First-principles data

| Crystal | Space group | Functional | Cell volume per atom [Å^3/atom] | observed |
|---|---|---|---|---|
| wurtzite-derived MgGeN2 | - | r2SCAN+rVV10 | 11.7 | - |
| Mn2GaSi | P4/mmm, tetragonal | r²SCAN | 13.0 | - |
| Tb6Al3Sb | Pmc21, orthorhombic | r²SCAN | 27.1 | - |
| AlSn2Se5F | Cm, monoclinic | r2SCAN+rVV10 | 25.0 | - |
| NpPd2Sb | P63/mcm, hexagonal | r2SCAN+rVV10 | 20.5 | - |
| MnF3 | Pm-3m | r2SCAN+U | 14.1 | MnF3 (C2/c): volume 12.55 Å³/atom (diffraction) |
| PdZrF8 | Cccm, orthorhombic | r2SCAN+rVV10 | 15.3 | - |
| NiCr3O6 | R3, rhombohedral | r2SCAN+U | 9.6 | - |